First-principles data

When MgC2 in I4/mmm is calculated with MACE-MPA-0 (machine-learned potential), the cell volume per atom is 12.2 A^3/atom.
When Ge5Si in I-4m2 is calculated with PBEsol, the cell volume per atom is 22.3 A^3/atom.
When rhombohedral Sb is calculated with PBEsol, the cell volume per atom is 29.8 A^3/atom. As measured, Sb (R-3m) has a volume of 29.99 Å³/atom (78 K, diffraction).
We ran LDA on defect chalcopyrite CdIn2Te4 in I-4 and found that its cell volume per atom is 33.0 A^3/atom. As measured, CdIn2Te4 (I-4) has a volume of 34.10 Å³/atom (diffraction).
We ran Stillinger-Weber (force field) on Zn2STe in P-4m2 (biaxial ε∥ = +2.4%, (001) plane) and found that its cell volume per atom is 24.6 A^3/atom.
We ran PBEsol on NbMo3 in P4/mmm and found that its cell volume per atom is 15.8 A^3/atom.
When ceria (CeO2) (under an applied pressure of 6 GPa) is calculated with MS2, the cell volume per atom is 12.8 A^3/atom. When CeO2 (Fm-3m) at ambient pressure is measured, the volume is 13.20 Å³/atom (diffraction).
We ran LDA on zincblende BeSe in F-43m (under an applied pressure of 20 GPa) and found that its cell volume per atom is 13.9 A^3/atom.